Computed values

compound & space group & system & functional & result & measured \\
\hline
Pb5 S5 Se1 Sn1 & Pm & - & r2SCANh & calculated direct band gap 0.646 eV & - \\
Al4 As8 Ga3 In1 & C2 & - & HSE06 & calculated direct band gap 1.675 eV; directionally averaged hole effective mass (harmonic mean) 0.201 m₀ & - \\
Ba3 Cd1 O4 & Amm2 & in the Ba3PbO4 lattice & PBEsol & calculated direct band gap 0.255 eV & - \\
TiGeO4 & I-4m2 & on the lattice of TiVO4 & PBEsol+SOC & calculated direct band gap 2.600 eV & - \\
As1 S3 Si1 & C2/m & - & r2SCAN+rVV10 & calculated direct band gap 1.960 eV & - \\
B2 In1 N3 & P6_3/m & pressurized to 3 GPa & B1WC & calculated direct band gap 2.791 eV & - \\
C9H8ClNO3 & P-1 & pressurized to 3 GPa & evGW0@r2SCAN & calculated direct band gap 5.650 eV & - \\
C3H5AuFN & P2_1/m & - & HSE06+D3(BJ) & calculated direct band gap 4.898 eV; directionally averaged hole effective mass (harmonic mean) 1.955 m₀ & - \\
tantalum(V) oxide (Ta2O5) & C2/m & uniaxial [001] strain of +2.4% & HSE06 & calculated direct band gap 4.918 eV; strain energy per atom 0.092 meV/atom; stress along the uniaxial loading direction (positive for tension) 0.257 GPa & unstrained Ta2O5 (Amm2): band gap 4.0 eV (powder, diffuse reflectance) \\
Mg1 Pb1 Se4 Sn2 & P2/m & +5.4% shear deformation between [100] and [010] & r2SCAN0 & calculated direct band gap 0.337 eV & - \\
barium tin oxide (BaSnO3) & R-3m & - & r²SCAN & calculated direct band gap 3.170 eV & BaSnO3 (Pm-3m): smallest direct gap 3.5 eV (single crystal, onset of direct absorption, approximate, ellipsometry) \\
Ag2 Li1 Se4 Ta1 & I-4 & uniaxial [100] strain of -4.5% & LDA & calculated direct band gap 1.448 eV & - \\
C22H10Cl4N2 & P-1 & at 2 GPa & DD-RSH-CAM & calculated direct band gap 2.849 eV & - \\
Cd5 Se1 Te4 & I-4 & - & HSE06@PBE & calculated direct band gap 1.380 eV & Cd5 Se1 Te4 (alloy, F-43m): band gap 1.43 eV (photoluminescence) \\
As1 P1 Zn1 & I2_12_12_1 & - & mBEEF & calculated direct band gap 1.879 eV & - \\
C2H6Cl5SeTa & Cmc21 & +2% biaxial strain in the (001) plane & LDA & calculated direct band gap 2.170 eV & - \\
Cd1 Se4 Zn3 & P-4m2 & - & HSEsol & calculated direct band gap 2.003 eV & Cd1 Se4 Zn3 (alloy, F-43m): band gap 2.46 eV (film, 15 K, photoluminescence) \\
Pb2 Sr1 Te3 & P-3m1 & - & r²SCAN & calculated direct band gap 1.573 eV & - \\
TCNE (C6N4) & P2_1/c & - & rev-vdW-DF2 & calculated direct band gap 2.066 eV & - \\
stibnite-type bismuth trisulfide & - & pressurized to 6 GPa & PBEsol+D3 & calculated direct band gap 1.017 eV & Bi2S3 (Pnma): smallest direct gap 1.7 eV (electrodeposited film) \\
C13H16Ru & P2_12_12_1 & pressurized to 2 GPa & r²SCAN & calculated direct band gap 3.406 eV & - \\
BaSr3O4 & Pm-3m & - & DD-r2SCANH+SOC & calculated direct band gap 5.019 eV & - \\
Al1 Cu1 O5 Sc2 & P3m1 & - & r2SCAN+rVV10 & calculated direct band gap 0.329 eV & - \\
Ca1 Hf1 K2 Se4 & P2/m & - & HSE06 & calculated direct band gap 1.751 eV & - \\
mercurous sulphate (Hg2SO4) & P2/c & - & HSEsol & calculated direct band gap 3.929 eV & - \\
ZnCdO4 & P21/c & - & DD-RSH-CAM & calculated direct band gap 5.457 eV & - \\
carbon ditelluride (CTe2) & R-3m & - & HSE06+D3 & calculated direct band gap 1.986 eV; directionally averaged hole effective mass (harmonic mean) 0.537 m₀; second-order elastic constant C11 4.55 GPa; second-order elastic constant C12 4.63 GPa; second-order elastic constant C13 0.00 GPa; second-order elastic constant C33 9.36 GPa & - \\
F2 Hf2 Nb1 O8 V1 & Cm & pressurized to 4 GPa & r2SCANh & calculated direct band gap 4.393 eV & - \\
Cs1 H1 Mo1 O9 Sb2 & P2_1/c & - & mBEEF & calculated direct band gap 2.600 eV & - \\
Li2 Se2 Sr1 & I4_1/amd & - & v2-sregTM & calculated direct band gap 2.700 eV & - \\
Ge2 H4 O2 S1 Se1 & Pc & - & HISS & calculated direct band gap 4.098 eV; directionally averaged hole effective mass (harmonic mean) 1.171 m₀ & - \\
Cl2 H1 K1 & P2_1/m & - & DD-RSH-CAM & calculated direct band gap 9.168 eV & - \\